DFT results

With r²SCAN, we obtain for Y$_{4}$AlSi$_{3}$ (I4/mcm) (remark: the magnetic order is undecided) a magnetic moment of 0.08 μB/atom.
Calculations on Ni$_{3}$SiP$_{12}$ (R$\bar{3}$) with r²SCAN yield a calculated density of 3.89 g/cm³, an energy above the lowest-energy combination of other phases of 28 meV/atom, a cohesive energy of 3.95 eV/atom and an electronic DOS g(E$_{F}$) of 0.33 per eV per atom.
With r²SCAN, we obtain for VCrCo$_{2}$ (Fm$\bar{3}$m) a magnetic moment of 1.24 μB/atom.
Calculations on LaReIrSi$_{2}$ (I$\bar{4}$m2) with r²SCAN yield a mean energy for a set of vacant lattice sites of 2.53 eV.
Calculations on the (112) Mn$_{3}$Al surface (I4/mmm) with r²SCAN yield a WF of 4.60 eV.
With r²SCAN, we obtain for ordered Hf$_{0.5}$Zr$_{0.5}$O$_{2}$ (C2/m) a magnetic moment of 0.00 μB/atom.
With r²SCAN+rVV10, we obtain for the (101) Na$_{7}$Mg$_{8}$CdOF$_{23}$ surface (Pm) (remark: may be polar) a surface energy of 0.86 J m⁻².
With r²SCAN, we obtain for Ca$_{3}$SiO$_{5}$ (P4/ncc) a calculated density of 3.19 g/cm³, an energy above the lowest-energy combination of other phases of 17 meV/atom and a cohesive energy of 6.07 eV/atom. As measured, Ca3SiO5 (hatrurite, R3m) has a density of 3.02 g/cm³.
With the study of doping limits (r²SCAN, against HSE06's band edges), we obtain for Y$_{2}$HfO$_{5}$ (Cmcm) an n-type doping limit below the conduction band minimum of 0.60 eV and an E$_{F}$ − E$_{V}$ at the p-type doping limit of 2.01 eV.
Calculations on LaAsS (Pnma) with HSE yield a calculated lowest direct bandgap of 0.62 eV and a calculated electronic band gap E$_{g}$ with SOC included of 0.57 eV.
With r²SCAN, we obtain for InAlO$_{3}$ (R3c) a calculated density of 6.20 g/cm³, an energy above the lowest-energy combination of other phases of 60 meV/atom and a cohesive energy of 5.42 eV/atom.
Calculations on FeVO$_{4}$ (P$\bar{4}$3m) with r²SCAN yield a ΔH$_{f}$ of -2.06 eV/atom. In experiments on FeVO4 (P-1), the formation enthalpy is -2.0072 eV/atom (298 K).
Calculations on TlGe$_{24}$Si$_{11}$O$_{71}$F (P1) with r²SCAN yield an atomic volume of 15.1 Å^3/atom.
With r²SCAN+rVV10, we obtain for KBiTe2 (Fd-3m) a magnetic moment of 0.00 μB/atom.
Calculations on CoAu$_{7}$As$_{16}$ (P1) with r²SCAN yield a magnetic moment of 0.00 μB/atom.
With r²SCAN, we obtain for Ni$_{3}$(O$_{2}$)$_{4}$ (R$\bar{3}$) a magnetic moment of 0.11 μB/atom.
Calculations on Sc$_{5}$Zr$_{5}$N$_{4}$ (P$\bar{3}$m1) with GGA-PBEsol yield a magnetic moment of 0.00 μB/atom.
Calculations on the (11$\bar{2}$) Cd$_{6}$ZnSb$_{2}$Te$_{4}$ surface (C2) with r²SCAN+rVV10 (remark: perhaps lowered by a distortion) yield a surface energy of 0.46 J m⁻².
With r²SCAN+rVV10, we obtain for MgAl$_{2}$Te$_{4}$ (R$\bar{3}$m) an atomic volume of 30.9 Å^3/atom.
Calculations on the (100) Zr$_{19}$Te$_{20}$ surface (Pm) with r²SCAN yield a surface energy of 0.98 J m⁻².
Calculations on Rb$_{4}$Gd$_{2}$MgHfO$_{8}$ (Cmcm) with an estimate of Ce³⁺'s light (r²SCAN+U ΔSCF and a learned potential's force constants) yield a Ce(III) luminescence Stokes shift (est.) of 0.32 eV and an estimated FWHM of each of the two Ce³⁺ emission bands at 300 K of 245 meV.
Calculations on GeTa$_{52}$Se$_{27}$ (I4) with r²SCAN+D4 yield an atomic volume of 24.9 Å^3/atom.
Calculations on Sn8W8O33 (P1) with r²SCAN+U yield a ΔH$_{f}$ of -1.95 eV/atom.
Calculations on CsC$_{8}$Te (Pmmm) with r²SCAN+rVV10 yield an atomic volume of 24.1 Å^3/atom.
Calculations on LaPd$_{6}$ThSe$_{4}$S$_{4}$ (P23) with r²SCAN yield a magnetic moment of 0.00 μB/atom.
With r²SCAN+U, we obtain for TaMoO$_{5}$ (C2/m) (remark: the magnetic order is undecided) a maximum local moment m$_{max}$ of 0.46 μ_B, a μ$_{0M}$ of 0.00 T and an energy change from FM to the most stable non-FM ordering of 0.0 meV per magnetic atom.
With r²SCAN, we obtain for Pd$_{5}$Pb$_{3}$ (Pmmn) a calculated density of 12.62 g/cm³, a cohesive energy of 3.90 eV/atom and an electronic DOS g(E$_{F}$) of 0.47 per eV per atom.
Calculations on the (100) TiMo$_{3}$C$_{3}$ surface (Pmma) with r²SCAN yield a r2SCAN molecular adsorption energy of H$_{2}$O of -0.69 eV.
Calculations on Zr3GeC2 (P63/mmc) with r²SCAN yield a bulk modulus B$_{0}$ of 172 GPa.
With G0W0 from r²SCAN, with the vacuum from r²SCAN, we obtain for the (100) orthorhombic LaScO$_{3}$ surface (Pnma) an electron affinity χ of the lowest-energy surface from G_0W_0 of 0.27 eV.
Calculations on GaAl(BO3)2 (R-3) with r²SCAN (remark: without LO-TO splitting) yield a highest Γ-point phonon frequency of 1263 1/cm.
Calculations on Zn$_{21}$NiIn$_{2}$Te$_{24}$ (Pm) with r²SCAN yield a ΔH$_{f}$ of -0.52 eV/atom.